compound & symmetry & case & functional & remark & calculated E$_g$ [eV] & observed \\
\hline
MoSSe & Pnma & sheet, 2L & HSE06@PBE & - & 1.73 & MoSSe (P3m1): band gap 1.96 eV (film, 1 layer, 13 K, scanning tunnelling spectroscopy) \\
YSc2In2N5 & Imm2 & - & mBJ & - & 2.13 & - \\
(010) Pd$_2$SiGe surface & Pmc2$_1$ & d$_{slab}$ = 6.2 Å & r²SCAN & - & 0.00 & - \\
(010) MgZnO$_2$ surface & C2/m & d$_{slab}$ = 4.5 Å & GGA-PBEsol & doubtful: the gap is so narrow that the bands may be crossed or inverted & 0.14 & Mg0.5Zn0.5O (alloy): band gap 4.5 eV (film, metastable solid solution) \\
(100) InGaAlSb$_3$ surface & Imm2 & d$_{slab}$ = 4.4 Å & PBE+D3 & - & 1.04 & - \\
HfZrW$_4$ & F$\bar{4}$3m & - & GGA-PBE & - & 0.00 & - \\
Ga2In3As5 & R3m & (11-20) surface, 8.4 Å film & r²SCAN & - & 1.31 & - \\
(11$\bar{2}$0) CoNiAs$_2$ surface & P$\bar{3}$m1 & d$_{slab}$ = 5.4 Å & r²SCAN & - & 0.00 & - \\
(001) LiCoAs surface & P4/nmm & d$_{slab}$ = 12.3 Å & WC & - & 0.00 & - \\
(010) Cu$_3$AlIn$_2$O$_6$ surface & C2/m & d$_{slab}$ = 4.7 Å & r²SCAN & - & 0.43 & - \\
alpha-GeTe & R3m & (11-20) surface, 8.4 Å film & GLLB-SC & - & 1.23 & bulk GeTe (R3m): optical gap 0.8 eV (crystalline, approximate absorption edge, probably Burstein-shifted above the true gap) \\
Sn3S2Se4 & Cm & sheet, 1 layer & HSE06@PBE & - & 1.49 & - \\
(110) CrFeNiCu surface & P4mm & d$_{slab}$ = 5.2 Å & GGA-PBEsol & doubtful & 0.00 & - \\
SnGe$_2$SiO$_8$ & Pm & - & GW (G₀W₀@PBE) & - & 3.74 & - \\
Te & - & (0001) film, thickness: approx. 12 Å & HSE03 & - & 0.40 & - \\
PbBr$_2$ & Pnma & sheet, number of layers: 1 & LDA & - & 2.61 & - \\
(001) c-Si surface & - & H-terminated 16.3 Å slab & GGA-PBEsol & - & 0.81 & bulk Si (crystalline, Fd-3m): band gap 1.1 eV \\
(010) ScInN$_2$ surface & Pmmn & d$_{slab}$ = 9.1 Å & rev-vdW-DF2 & - & 1.36 & - \\
In2GaS3 & - & sheet & HSE06@PBE & - & 3.02 & - \\
ZrSiTe & P4/nmm & - & r²SCAN & - & 0.00 & - \\
TiWSe$_4$ & P$\bar{6}$m2 & - & LDA+SOC & - & 0.00 & - \\
SiGe & Amm2 & (010) surface, 5.9 Å film, hydrogen-capped & HSE06 & - & 2.10 & Si0.5Ge0.5 (alloy, amorphous): optical gap 1.43 eV (film, hydrogenated a-Si,Ge:H, about 50 at.% Ge, magnetron sputtered, Tauc plot) \\
GaAl$_2$As$_3$ & Imm2 & - & PBE+D3 & - & 1.33 & - \\
zinc-blende ZnS & F-43m & - & LDA & - & 1.95 & band gap 3.54 eV (sphalerite, 298 K) \\